Simulation summary

## copper(II) selenide in F-43m, #216
r2SCAN results
volume: 20 Å³ per atom
experiment: CuSe (P63/mmc): volume 19.31 Å³/atom (diffraction)

## lanthanum sulfide bromide in P21/c, #14
r2SCAN results
volume: 30 Å³ per atom

## Cu2KS2 in C2/m, #12
PBE results
volume: 20 Å³ per atom

## Si4O7S in R3m
r2SCAN+rVV10 results
volume: 23 Å³ per atom